First-principles data

Mg4S3O5 (R3, no. 146); BLYP (remark: doubtful); hole conductivity effective mass (directional harmonic mean): 2.344 mₑ
Sr2LuBiO6 (Fm-3m); HSE06; average electron effective mass: 0.32 mₑ
RhIn (P63/mmc); PET-OMAD-S (machine-learned potential); atomic volume: 19 Å³ per atom; vs measured: RhIn (Pm-3m): volume = 16.32 Å³/atom (diffraction)
antifluorite K2S; PET-OMAD-S (machine-learned potential); atomic volume: 33 Å³ per atom; vs measured: volume = 33.65 Å³/atom (diffraction)
K4H3Br (Pmmm, no. 47); LDA (remark: doubtful); hole conductivity effective mass (directional harmonic mean): 1.651 mₑ
AlRh2Li (Fm-3m, no. 225); optB86b-vdW; atomic volume: 13 Å³ per atom
ordered Sn0.5Si0.5S2 (I-4, no. 82); r2SCAN (remark: doubtful); lattice thermal conductivity κL along c at 300 K: 6.823 W m⁻¹ K⁻¹
wolframite-type ScNbO4 (P2/c); GW (G₀W₀@PBEsol); calculated energy gap: 5.3 eV; vs measured: optical gap = 4.8 eV (from a fit with excitons, not a Tauc plot, at room temperature, by diffuse reflectance, on a powder)
InAl2N3 (I-4m2); PET-MAD-S 1.6 (machine-learned potential); atomic volume: 12 Å³ per atom
AlGaScN3 (Imm2, no. 44), [010] axis strained uniaxially by +0.75%; PBEsol; frequency of the lowest Γ-point optical mode (negative values denote imaginary frequencies): 124.9 1/cm
In3NPAs (Cm, no. 8); r2SCAN; ω_max(Γ) of the simulation cell: 511.4 1/cm
SnGaCo (F-43m, no. 216); N12; frequency of the lowest Γ-point optical mode (negative values denote imaginary frequencies): 166.2 1/cm